DFT results

barium hexafluorostannate (BaSnF₆) (space group Fm3̄m, no. 225), (111)-plane biaxial strain: +1.6% / DFT-r2SCAN / theoretical band gap Eg: 6.73 eV
Pt-Pd-Cu compound Pt₃Pd₄Cu (space group I4/mmm, no. 139), 15 GPa / rVV10 / theoretical band gap Eg: 0.00 eV
cubic Heusler GaMn₃ / DFT-r2SCAN (remark: not the ground state) / theoretical band gap Eg: 0.00 eV [experimental value: GaMn3 (tetragonal DO22, I4/mmm): band gap 0 eV (a metal, no gap)]
zirconium iridium copper silicide (Zr₂Ir₃CuSi₄) (space group P4̄m2, no. 115) / DFT-r2SCAN / theoretical band gap Eg: 0.00 eV
barium strontium hafnium sulfide (BaSrHfS₄) (space group Cmcm, no. 63) / DFT-HSE06 / theoretical band gap Eg: 1.52 eV
zirconium cobalt arsenide (ZrCoAs) (space group P4/nmm, no. 129), using the ZrIrAs cell parameters / DFT-HSE06 / theoretical band gap Eg: 0.00 eV
Co-Pt-Cu compound CoPt₂Cu₅ (space group I4/mmm, no. 139) / DFT-PBEsol / theoretical band gap Eg: 0.00 eV
Sc-Rh-Co-Mg compound Sc₄RhCo₂Mg (space group R3̄m, no. 166) / DFT-HSE06 / theoretical band gap Eg: 0.00 eV
hafnium germanide (Hf₂Ge) (space group I4/mcm, no. 140), biaxially strained by +1.6% in the (110) plane, cell otherwise fixed / r²SCAN+SOC / theoretical band gap Eg: 0.00 eV [experimental value: unstrained Hf2Ge (I4/mcm): band gap 0 eV (metallic, no gap)]
Mg2B3 (space group C2/m), on the lattice of Mg2C3 / BLYP (remark: doubtful: a control may not isolate what it is meant to, or may not be quite as described) / theoretical band gap Eg: 0.00 eV
C₁₈H₁₆N₂O₄ (space group P1̄, no. 2), 1.5 GPa / HSE06+D3(BJ) / theoretical band gap Eg: 3.34 eV
cadmium zinc telluride (CdZn₃Te₄) (space group I4̄2m, no. 121) / DD-RSH-CAM / theoretical band gap Eg: 2.24 eV
Eu-Pd-Cu-Zn compound Eu₄PdCuZn₂ (space group P6̄m2, no. 187) / HSE06+D3(BJ) / theoretical band gap Eg: 0.00 eV
γ-manganese(II) sulfide / DFT-HSE06 (remark: not the ground state; doubtful) / theoretical band gap Eg: 1.93 eV
barium zirconium selenide (Ba₄Zr₃Se₁₀) (space group I4/mmm, no. 139) / evGW@r²SCAN / theoretical band gap Eg: 0.78 eV
Ta2WMoN4 (space group P3m1) / PBEsol+DMFT / theoretical band gap Eg: 0.00 eV
Sr₂Sb₂O₂Se₃ (space group C2/m, no. 12) / DFT-HSE06 / theoretical band gap Eg: 1.21 eV [experimental value: Sr2Sb2O2Se3 (P21/c): band gap 1.72 eV (powder, diffuse reflectance)]
Mn5CoIn6 (space group Immm) / DFT-HSE06 / theoretical band gap Eg: 0.00 eV
InGa3NSb3 (space group P3m1) / WC / theoretical band gap Eg: 0.00 eV
CuLuSSe (space group C2/m, no. 12) / DFT-PBEsol / theoretical band gap Eg: 1.06 eV
Zn₈SeTe₇ (space group Pmm2, no. 25) / DFT-PBEsol / theoretical band gap Eg: 1.03 eV
Ba3CaTi4O10 (space group I4/mmm) / rMS-RPBEl / theoretical band gap Eg: 0.00 eV
Ru4FeAl3 (space group P4/mmm), -2.25% uniaxial strain along [001], other dimensions held / DFT-r2SCAN / theoretical band gap Eg: 0.00 eV
Be₄KAs₂P (space group R3̄m, no. 166), using the RbBe₄As₂P cell parameters / DFT-HSE06 / theoretical band gap Eg: 0.77 eV